With PBEsol, we obtain for CsMn2P2 in I4/mmm (remark: doubtful: the run may have ended in a false, metastable or unconverged electronic or spin state; without LO-TO splitting) a highest optical phonon frequency at Γ of 386 cm^-1.
With PBEsol, we obtain for GeSi2 in C2/m (+1.5% biaxial strain in the (001) plane) (remark: without LO-TO splitting) a highest optical phonon frequency at Γ of 486 cm^-1.
Calculations on ordered Mg₀.₅Zn₀.₅S₀.₅Se₀.₅ in P3m1, No. 156 (+1.6% uniaxial strain along [0001], other dimensions held) with PBEsol (remark: without LO-TO splitting) yield a highest optical phonon frequency at Γ of 345 cm^-1.
Measurements on SiO2 (P42/mnm) at ambient pressure find a highest zone-centre phonon of 966.2 cm⁻¹ (Raman). Calculations on β-cristobalite SiO₂ in I-42d, No. 122 (at 5 GPa) with PBE (remark: without LO-TO splitting) yield a highest optical phonon frequency at Γ of 1051 cm^-1.